Calculated properties

DFT-r2SCAN predicts that Cs2NaAuO [P4/mmm] has a volume of 32.2 Å3/atom.
PET-MAD-S 1.6 (machine-learned potential) gives trigonal Sn₂ZrBa₃O₉ [#164] an elastic stiffness coefficient c44 of 106.5 GPa, a Poisson's ratio (Hill) of 0.229, a longitudinal sound speed in the polycrystalline material of 6.536 km s⁻¹, an isotropic aggregate VS of 3.877 km s⁻¹ and a θD from elastic constants of 525.9 K.
DFT-HSE06 predicts that Al5N3P2 [R3m] has a formation energy per atom of -0.83 eV atom⁻¹.
PET-OMAD-S (machine-learned potential) gives trigonal ordered In₀.₅Al₀.₅N [#156] (pressure: 5 GPa) a volume of 12.5 Å3/atom.
rMS-RPBEl predicts that beta-TeO₃ ((101̄0) in-plane biaxial strain of -0.8%) has a volume of 12.0 Å3/atom. Experimentally, unstrained TeO3 (R-3c) has a volume of 11.27 Å³/atom (diffraction).
DFT-HSE06 gives SrPdMnSiGe [C2] a calculated band gap of 0.00 eV.
optB88-vdW predicts that tetragonal PtSrGe₃ [#107] (remark: without LO-TO splitting) has an ω_max(Γ) of 206 cm-1.
DFT (LDA) gives monoclinic Ge₇C [#6] an isotropic aggregate VS of 3.232 km s⁻¹ and a θD from elastic constants of 399.8 K.
SG4 predicts that trigonal ordered ZnSe₀.₅Te₀.₅ [#156] has an elastic stiffness coefficient c13 of 33.62 GPa, an elastic stiffness coefficient c33 of 107.9 GPa, an elastic stiffness coefficient c44 of 19.90 GPa, a Poisson's ratio (Hill) of 0.313, a longitudinal sound speed in the polycrystalline material of 3.974 km s⁻¹ and an isotropic aggregate VS of 2.075 km s⁻¹.
DFT-PBEsol predicts that tetragonal Mg₂PAt [#122] has an elastic stiffness coefficient c13 of 29.30 GPa, an elastic stiffness coefficient c33 of 44.87 GPa, an elastic stiffness coefficient c44 of 14.29 GPa, a Poisson's ratio (Hill) of 0.360, a longitudinal sound speed in the polycrystalline material of 3.442 km s⁻¹ and an isotropic aggregate VS of 1.608 km s⁻¹.
rVV10 gives trigonal TiHf₂S₂Se₄ [#156] a density of states N(E) averaged over approximately EF ± 0.2 eV of 0.139 states/eV per atom, a Voigt–Reuss–Hill shear modulus of 23.61 GPa, a Young's modulus (Voigt–Reuss–Hill average) of 58.52 GPa, an elastic stiffness coefficient c11 of 116.9 GPa, an elastic stiffness coefficient c12 of 25.26 GPa and an elastic stiffness coefficient c13 of 12.25 GPa.
DFT-r2SCAN predicts that α-WO₃ [#129] ([001], [110] shear strain component = +3%) has a strain energy Es of 2.378 meV atom⁻¹ and a shear stress σs of 1.823 GPa.